Computed values

When Mo2AsP (space group P-6m2) (fixed Ta2AsP cell) is calculated with WC, the density of states within about 0.2 eV of the Fermi level is 0.476 states/eV per atom and the mean Fermi velocity is 5.405 10⁵ m/s.
When δ-TiN (-2% uniaxial strain parallel to [111]) is calculated with DFT (PBEsol), the density of states within about 0.2 eV of the Fermi level is 0.399 states/eV per atom, the mean Fermi velocity is 7.314 10⁵ m/s, the Drude plasma energy (mean over directions) is 7.988 eV, the Drude plasma energy (in the basal plane) is 7.907 eV, the Drude plasma energy (along c) is 8.146 eV and the resistivity times mean free path, ρλ (mean over directions) is 5.897 10⁻¹⁶ Ω m². In the lab, unstrained TiN (Fm-3m) shows a plasma energy of 7 eV.
We ran DFT (r2SCAN) on Heusler HfPd2Al (space group Fm-3m) and found that its density of states within about 0.2 eV of the Fermi level is 0.547 states/eV per atom and its mean Fermi velocity is 4.950 10⁵ m/s.
We ran DFT (PBEsol) on rock-salt ZrC (space group Fm-3m) (+1.12% shear strain between [110] and [001]) and found that its density of states within about 0.2 eV of the Fermi level is 0.153 states/eV per atom, its mean Fermi velocity is 5.493 10⁵ m/s, its Drude plasma energy (mean over directions) is 3.197 eV, its resistivity times mean free path, ρλ (mean over directions) is 30.54 10⁻¹⁶ Ω m², its energy relative to the unstrained cell is 0.772 meV/atom and its shear stress is 1.759 GPa.
When hexagonal WC (+2.4% uniaxial strain parallel to [0001]) is calculated with DFT (PBE), the density of states within about 0.2 eV of the Fermi level is 0.136 states/eV per atom, the Drude plasma energy (mean over directions) is 3.051 eV, the Drude plasma energy (in the basal plane) is 2.782 eV, the Drude plasma energy (along c) is 3.527 eV, the resistivity times mean free path, ρλ (mean over directions) is 29.10 10⁻¹⁶ Ω m² and the resistivity times mean free path, ρλ (in the basal plane) is 32.57 10⁻¹⁶ Ω m².
When HfTaC (space group R3m) is calculated with DFT (PBEsol), the density of states within about 0.2 eV of the Fermi level is 0.605 states/eV per atom, the mean Fermi velocity is 4.166 10⁵ m/s, the shear modulus (Hill average) is 56.36 GPa, the Young's modulus (Hill average) is 154.4 GPa, the elastic constant C11 is 357.2 GPa and the elastic constant C12 is 119.1 GPa.
When Pt (space group Fm-3m) (at 6 GPa) is calculated with DFT (PBEsol), the density of states within about 0.2 eV of the Fermi level is 1.745 states/eV per atom, the mean Fermi velocity is 4.463 10⁵ m/s, the Drude plasma energy (mean over directions) is 9.084 eV and the resistivity times mean free path, ρλ (mean over directions) is 3.396 10⁻¹⁶ Ω m². In the lab, Pt (Fm-3m) at ambient pressure shows a plasma energy of 6.6 eV (300 K, infrared Drude fit).
When TaRu2Al (space group P4/mmm) is calculated with DFT (PBE), the density of states within about 0.2 eV of the Fermi level is 0.219 states/eV per atom and the mean Fermi velocity is 4.826 10⁵ m/s.
We ran DFT (r2SCAN) on Nb2AlC MAX phase (space group P63/mmc) (on the lattice of Nb2GaC) and found that its density of states within about 0.2 eV of the Fermi level is 0.381 states/eV per atom.
We ran LAK on half-Heusler MgPtSb and found that its density of states within about 0.2 eV of the Fermi level is 0.396 states/eV per atom and its mean Fermi velocity is 8.414 10⁵ m/s.
We ran DFT (PBEsol) on BaSi (space group Cmcm) and found that its density of states within about 0.2 eV of the Fermi level is 0.337 states/eV per atom, its Drude plasma energy (mean over directions) is 2.015 eV and its resistivity times mean free path, ρλ (mean over directions) is 50.14 10⁻¹⁶ Ω m².
We ran DFT (PBEsol) on Ti2CuGa (space group P4/mmm) and found that its density of states within about 0.2 eV of the Fermi level is 0.868 states/eV per atom, its shear modulus (Hill average) is 60.11 GPa, its Young's modulus (Hill average) is 157.3 GPa, its elastic constant C11 is 177.5 GPa, its elastic constant C12 is 104.1 GPa and its elastic constant C13 is 120.4 GPa.
When AlB2-type MgB2 (-1% uniaxial strain parallel to [11-20]) is calculated with DFT (r2SCAN), the density of states within about 0.2 eV of the Fermi level is 0.215 states/eV per atom, the mean Fermi velocity is 8.823 10⁵ m/s, the Drude plasma energy (mean over directions) is 7.126 eV, the resistivity times mean free path, ρλ (mean over directions) is 9.214 10⁻¹⁶ Ω m², the energy relative to the unstrained cell is 1.247 meV/atom and the uniaxial stress, positive in tension is -4.386 GPa. Experiment gives MgB2 (P6/mmm) a plasma energy of 6.3 eV (roughly, along c, from the spectral weight below 1.7 eV, at room temperature, by ellipsometry and reflectivity, on a single crystal).
When LaSi2Ge2 (space group P-3m1) is calculated with DFT (r2SCAN), the density of states within about 0.2 eV of the Fermi level is 0.524 states/eV per atom, the shear modulus (Hill average) is 29.56 GPa, the Young's modulus (Hill average) is 78.03 GPa, the elastic constant C11 is 96.95 GPa, the elastic constant C12 is 72.15 GPa and the elastic constant C13 is 48.46 GPa.
We ran DFT (r2SCAN) on NbRe2 (space group I4/mmm) and found that its density of states within about 0.2 eV of the Fermi level is 0.695 states/eV per atom, its mean Fermi velocity is 6.542 10⁵ m/s, its Drude plasma energy (mean over directions) is 7.813 eV, its Drude plasma energy (in the basal plane) is 8.124 eV, its Drude plasma energy (along c) is 7.152 eV and its resistivity times mean free path, ρλ (mean over directions) is 6.175 10⁻¹⁶ Ω m².
We ran PBEsol+SOC on LaLiSi3 (space group I4mm) (fixed LaRhSi3 cell) and found that its density of states within about 0.2 eV of the Fermi level is 0.400 states/eV per atom.
We ran AM05 on body-centered cubic Rb and found that its density of states within about 0.2 eV of the Fermi level is 0.893 states/eV per atom, its mean Fermi velocity is 7.430 10⁵ m/s, its Drude plasma energy (mean over directions) is 3.732 eV and its resistivity times mean free path, ρλ (mean over directions) is 25.79 10⁻¹⁶ Ω m². When Rb (Im-3m) is measured, the plasma energy is 3.65 eV (from optical plasma edge, core polarisation neglected).
When InGaPSb (space group P4mm) is calculated with r²SCAN+D3(BJ), the density of states within about 0.2 eV of the Fermi level is 0.326 states/eV per atom and the mean Fermi velocity is 8.824 10⁵ m/s.
We ran DFT (PBEsol) on LaIrSi3 (space group I4mm) and found that its density of states within about 0.2 eV of the Fermi level is 0.324 states/eV per atom, its Drude plasma energy (mean over directions) is 3.947 eV, its Drude plasma energy (in the basal plane) is 3.988 eV, its Drude plasma energy (along c) is 3.861 eV, its resistivity times mean free path, ρλ (mean over directions) is 18.91 10⁻¹⁶ Ω m² and its resistivity times mean free path, ρλ (in the basal plane) is 18.90 10⁻¹⁶ Ω m².
We ran PW91 on TaAl2 (space group I4/mmm) and found that its density of states within about 0.2 eV of the Fermi level is 0.638 states/eV per atom and its mean Fermi velocity is 5.147 10⁵ m/s.
When TaNbB2 (space group P-6m2) (fixed TaNbC2 cell) is calculated with DFT (PBE), the density of states within about 0.2 eV of the Fermi level is 0.177 states/eV per atom and the mean Fermi velocity is 4.383 10⁵ m/s.
We ran DFT (r2SCAN) on HfZr2N3 (space group P-3m1) and found that its density of states within about 0.2 eV of the Fermi level is 0.303 states/eV per atom, its shear modulus (Hill average) is 161.5 GPa, its Young's modulus (Hill average) is 403.4 GPa, its elastic constant C11 is 474.9 GPa, its elastic constant C12 is 150.0 GPa and its elastic constant C13 is 179.9 GPa.
When TiWCuAl (space group F-43m) is calculated with DFT (LDA), the density of states within about 0.2 eV of the Fermi level is 0.851 states/eV per atom and the mean Fermi velocity is 2.284 10⁵ m/s.
We ran DFT (PBE) on A15 Mo3Ir (remark: doubtful) and found that its density of states within about 0.2 eV of the Fermi level is 1.054 states/eV per atom.